{"formula": "Co2Cu5Al", "sg": "R-3m", "case": "+0.75% [0001] uniaxial strain", "xc": "PBEsol", "lattice constant a [Å]": 2.534, "lattice constant c [Å]": 49.85, "density [g/cm³]": 8.313, "mean distance to the nearest neighbour [Å]": 2.521, "shortest distance from Cu to its first shell of neighbours [Å]": 2.510, "longest distance from Cu to its first shell of neighbours [Å]": 2.590}
{"formula": "CoNiIn12", "sg": "I4/mmm", "case": "(110) biaxial strain, ε = +0.75%", "xc": "r²SCAN", "lattice constant a [Å]": 6.346, "lattice constant c [Å]": 16.25, "density [g/cm³]": 7.588, "mean distance to the nearest neighbour [Å]": 2.833, "shortest distance from In to its first shell of neighbours [Å]": 2.688, "longest distance from In to its first shell of neighbours [Å]": 3.424}
{"formula": "Ca2PdZn2", "sg": "Immm", "xc": "PBEsol", "lattice constant a [Å]": 4.559, "lattice constant b [Å]": 5.063, "lattice constant c [Å]": 9.214, "density [g/cm³]": 4.955, "mean distance to the nearest neighbour [Å]": 2.763}
{"formula": "Rh3PtCu4", "sg": "P2/m", "case": "under 4 GPa pressure", "xc": "r²SCAN", "lattice constant a [Å]": 5.310, "lattice constant b [Å]": 2.668, "lattice constant c [Å]": 7.206, "density [g/cm³]": 12.33, "mean distance to the nearest neighbour [Å]": 2.565, "shortest distance from Cu to its first shell of neighbours [Å]": 2.531}
{"formula": "NbW2Mo8", "sg": "C2/m", "case": "+2.4% biaxial strain in the (001) plane", "xc": "r²SCAN", "lattice constant a [Å]": 13.38, "lattice constant b [Å]": 4.587, "lattice constant c [Å]": 6.830, "density [g/cm³]": 11.35, "mean distance to the nearest neighbour [Å]": 2.677, "shortest distance from Nb to its first shell of neighbours [Å]": 2.697}
{"formula": "NiTa2Se6", "sg": "C2/m", "case": "under 0.5 GPa pressure", "xc": "r²SCAN+rVV10", "lattice constant a [Å]": 12.51, "lattice constant b [Å]": 3.385, "lattice constant c [Å]": 10.34, "density [g/cm³]": 7.664, "mean distance to the nearest neighbour [Å]": 2.445, "shortest distance from Ni to its first shell of neighbours [Å]": 2.309}
{"formula": "MgScTi4Co6", "sg": "I4/mmm", "xc": "PBEsol", "lattice constant a [Å]": 4.175, "lattice constant c [Å]": 18.10, "density [g/cm³]": 6.466, "mean distance to the nearest neighbour [Å]": 2.511, "shortest distance from Co to its first shell of neighbours [Å]": 2.442, "longest distance from Co to its first shell of neighbours [Å]": 2.952}
{"formula": "Ni3P", "sg": "I-4", "case": "-1.2% uniaxial strain along [001]", "xc": "r²SCAN", "lattice constant a [Å]": 8.911, "lattice constant c [Å]": 4.273, "density [g/cm³]": 8.107, "mean distance to the nearest neighbour [Å]": 2.208, "shortest distance from Ni to its first shell of neighbours [Å]": 2.193, "longest distance from Ni to its first shell of neighbours [Å]": 2.913, "experimental value": "unstrained Ni3P (Fe3P type, I-4): density 7.7 g/cm³ (298 K); unstrained Ni3P (Ni3P type, I-4): a = 8.955 Å (298 K, powder XRD)"}
{"formula": "La4Ag3Au", "sg": "P4/mmm", "xc": "r²SCAN", "lattice constant a [Å]": 3.811, "lattice constant c [Å]": 15.15, "density [g/cm³]": 8.118, "mean distance to the nearest neighbour [Å]": 3.274, "shortest distance from Au to its first shell of neighbours [Å]": 3.254, "longest distance from Au to its first shell of neighbours [Å]": 3.254}
{"formula": "CaYB2S6", "sg": "R-3", "case": "under 1 GPa pressure", "xc": "r²SCAN", "lattice constant a [Å]": 6.143, "lattice constant c [Å]": 20.52, "density [g/cm³]": 2.547, "mean distance to the nearest neighbour [Å]": 1.997, "shortest distance from Ca to its first shell of neighbours [Å]": 2.813, "longest distance from Ca to its first shell of neighbours [Å]": 2.813}
{"formula": "Cu8Ga", "sg": "I4/mmm", "case": "+1% [001] uniaxial strain", "xc": "r²SCAN", "lattice constant a [Å]": 7.597, "lattice constant c [Å]": 3.684, "density [g/cm³]": 9.030, "mean distance to the nearest neighbour [Å]": 2.516, "shortest distance from Cu to its first shell of neighbours [Å]": 2.504, "longest distance from Cu to its first shell of neighbours [Å]": 2.580}
{"formula": "PbGe3Te4", "sg": "R3m", "case": "at 1 GPa", "xc": "HSE06", "lattice constant a [Å]": 8.532, "lattice constant c [Å]": 11.21, "density [g/cm³]": 6.593, "mean distance to the nearest neighbour [Å]": 2.846, "shortest distance from Pb to its first shell of neighbours [Å]": 3.029, "longest distance from Pb to its first shell of neighbours [Å]": 3.169}
{"formula": "TaNbGaC", "sg": "Pm", "xc": "r²SCAN", "lattice constant a [Å]": 5.377, "lattice constant b [Å]": 3.102, "lattice constant c [Å]": 7.087, "density [g/cm³]": 10.33, "mean distance to the nearest neighbour [Å]": 2.334, "β of the conventional cell [°]": 104.6}
{"formula": "NbW3Mo", "sg": "Fmm2", "case": "+3% [010] uniaxial strain", "xc": "r²SCAN", "lattice constant a [Å]": 3.166, "lattice constant b [Å]": 4.644, "lattice constant c [Å]": 22.36, "density [g/cm³]": 14.96, "mean distance to the nearest neighbour [Å]": 2.719, "shortest distance from Mo to its first shell of neighbours [Å]": 2.698}
{"formula": "Ga2PAs", "sg": "Cm", "case": "+2% biaxial strain in the (010) plane", "xc": "r²SCAN", "lattice constant a [Å]": 13.29, "lattice constant b [Å]": 3.894, "lattice constant c [Å]": 6.943, "density [g/cm³]": 4.606, "mean distance to the nearest neighbour [Å]": 2.408, "shortest distance from As to its first shell of neighbours [Å]": 2.448}
{"formula": "USiS", "sg": "P4/nmm", "case": "(001) biaxial strain, ε = +1.6%", "xc": "PBEsol", "lattice constant a [Å]": 3.771, "lattice constant c [Å]": 7.778, "density [g/cm³]": 8.954, "mean distance to the nearest neighbour [Å]": 2.686, "shortest distance from S to its first shell of neighbours [Å]": 2.695, "longest distance from S to its first shell of neighbours [Å]": 2.739, "experimental value": "unstrained USiS (P4/nmm): a = 3.767, c = 8.285 Å (diffraction); unstrained USiS (tetragonal, P4/nmm): density 8.42 g/cm³ (calculated from X-ray cell)"}
{"formula": "IrRu5", "sg": "Cmmm", "xc": "r²SCAN", "lattice constant a [Å]": 3.801, "lattice constant b [Å]": 11.39, "lattice constant c [Å]": 3.799, "density [g/cm³]": 14.08, "mean distance to the nearest neighbour [Å]": 2.677, "shortest distance from Ru to its first shell of neighbours [Å]": 2.671}
{"formula": "hcp Ru", "sg": "P6_3/mmc", "xc": "r²SCAN", "lattice constant a [Å]": 2.707, "lattice constant c [Å]": 4.270, "density [g/cm³]": 12.39, "mean distance to the nearest neighbour [Å]": 2.646, "shortest distance from Ru to its first shell of neighbours [Å]": 2.646, "longest distance from Ru to its first shell of neighbours [Å]": 2.707, "experimental value": "a = 2.704, c = 4.281 Å (293 K), density 12.2 g/cm³ (at STP)"}
{"formula": "PbMg5Se4Te2", "sg": "P3m1", "xc": "HSE06", "lattice constant a [Å]": 4.396, "lattice constant c [Å]": 21.95, "density [g/cm³]": 4.068, "mean distance to the nearest neighbour [Å]": 2.644}
{"formula": "NiAuSn8", "sg": "C222", "case": "-3% biaxial strain in the (001) plane", "xc": "r²SCAN", "lattice constant a [Å]": 6.250, "lattice constant b [Å]": 11.21, "lattice constant c [Å]": 6.584, "density [g/cm³]": 8.676, "mean distance to the nearest neighbour [Å]": 2.704, "shortest distance from Sn to its first shell of neighbours [Å]": 2.660}
{"formula": "Ru3Co", "sg": "Pmm2", "xc": "r²SCAN", "lattice constant a [Å]": 2.683, "lattice constant b [Å]": 4.185, "lattice constant c [Å]": 4.592, "density [g/cm³]": 11.66, "mean distance to the nearest neighbour [Å]": 2.586}
{"formula": "Hf3TiFe8", "sg": "R3m", "case": "+1.5% biaxial strain in the (10-10) plane", "xc": "PBEsol", "remark": "doubtful", "lattice constant a [Å]": 4.803, "lattice constant c [Å]": 24.01, "density [g/cm³]": 10.56, "mean distance to the nearest neighbour [Å]": 2.535, "shortest distance from Hf to its first shell of neighbours [Å]": 2.796, "longest distance from Hf to its first shell of neighbours [Å]": 3.026}
{"formula": "Pt4PdNi7", "sg": "P-1", "xc": "PBEsol", "lattice constant a [Å]": 5.162, "lattice constant b [Å]": 5.763, "lattice constant c [Å]": 5.843, "density [g/cm³]": 14.42, "mean distance to the nearest neighbour [Å]": 2.539}
{"formula": "Au6InSn2", "sg": "C2/m", "xc": "PBEsol", "lattice constant a [Å]": 8.584, "lattice constant b [Å]": 4.939, "lattice constant c [Å]": 8.648, "density [g/cm³]": 14.39, "mean distance to the nearest neighbour [Å]": 2.835, "β of the conventional cell [°]": 105.1}